MACE-MPA-0 (machine-learned potential) predicts that Cd5SeTe4 in I-4m2 has a formation enthalpy of -0.5 eV per atom.

DFT (PBEsol) gives tetragonal Ca₆VS₇O in I4mm a formation enthalpy of -2.0 eV per atom.

rVV10 gives a free-standing 2D crystal of trigonal MnPd₂O₆ in P-31m (1L) a formation enthalpy of -0.8 eV per atom.

PET-MAD-S 1.6 (machine-learned potential) gives trigonal Ra₂SrPo₃ in P-3m1 a formation enthalpy of -1.8 eV per atom.

r2SCAN-L gives tetragonal BaCuAlSi₂ in I-4m2 (remark: doubtful: it includes the strain energy of another functional's geometry) a formation enthalpy of -0.3 eV per atom.

DFT (r2SCAN) gives Ni6CoCu2In6 in R-3 a formation enthalpy of -0.1 eV per atom.

DFT (PBEsol) gives cubic HoIn₃ in Pm-3m a formation enthalpy of -0.5 eV per atom.

r2SCAN+D3(BJ) gives a free-standing 2D crystal of monoclinic TaPt₂S₂Se₄ in Cm (1L) a formation enthalpy of -0.5 eV per atom.

DFT (r2SCAN) predicts that rhombohedral Pd₃Au₃Ag₃InSn₅ in R3 has a formation enthalpy of -0.1 eV per atom.

mBEEF gives orthorhombic La₂Ni₃PtSi₂Ge₂ in I2₁2₁2₁ (remark: doubtful: it includes the strain energy of another functional's geometry) a formation enthalpy of -0.8 eV per atom.

DFT (PBEsol) predicts that monoclinic Lu₂Cu₂O₅ in C2/m has a formation enthalpy of -2.2 eV per atom.

hybrid DFT (HSE06) gives hexagonal CaLa₂Ag₃Au₃ in P-62m a formation enthalpy of -0.5 eV per atom.

MACE-MPA-0 (machine-learned potential) gives hexagonal CuSe₂ (copper diselenide) in P6₃/mmc a formation enthalpy of -0.1 eV per atom. In the lab, CuSe2 (Pnnm) shows a formation enthalpy of -43.1 kJ/mol (at 298 K, by calorimetry).

DFT (r2SCAN) gives orthorhombic Mg₂NiS₄ in Imma a formation enthalpy of -0.9 eV per atom.

DFT (PBEsol) predicts that rhombohedral Co₂Pd₂Ni in R3m has a formation enthalpy of 0.1 eV per atom.

DFT (PBEsol) gives CuAlSSe in Cc a formation enthalpy of -0.7 eV per atom.